Computed values

crystal; symmetry; system; functional; result; experimental value
NbSi; Cmcm; on the lattice of ZrSi; SOGGA; "density of states within about 0.2 eV of the Fermi energy 0.628 states/eV per atom; Fermi-surface average of vF 4.643 10⁵ m/s"; -
FeAu5; Cmmm; -; DFT (LDA); total magnetic moment per atom 0.52 μ_B/atom; -
tetragonal ZnPbMg2Se4; I-42m; -; hybrid DFT (HSE06); formation enthalpy -0.98 eV atom⁻¹; -
Ti5Ru; Cmmm; +3% uniaxial strain along [100], other dimensions held; DFT (r2SCAN); lowest zone-center optical phonon frequency (negative if imaginary) 107.3 cm^-1; -
orthorhombic tungsten diphosphide; -; -2% biaxial strain in the (100) plane; DFT (PBEsol); mean atomic volume 14.1 Å³/atom; unstrained WP2 (Cmc21): volume = 14.64 Å³/atom (diffraction)
tetragonal Pd3Co; P4/mmm; -1% biaxial strain in the (001) plane; PBEsol+DMFT; "maximum PM-phase persistent d-shell moment 1.863 μ_B; largest instantaneous d-shell magnetic moment 2.003 μ_B"; -
orthorhombic scandium monogermanide; Pnma; -; r2SCAN+SOC; density of states within about 0.2 eV of the Fermi energy 0.425 states/eV per atom; -
trigonal CuLaS2; P3m1; -; hybrid DFT (HSE06); computed band gap 2.72 eV; -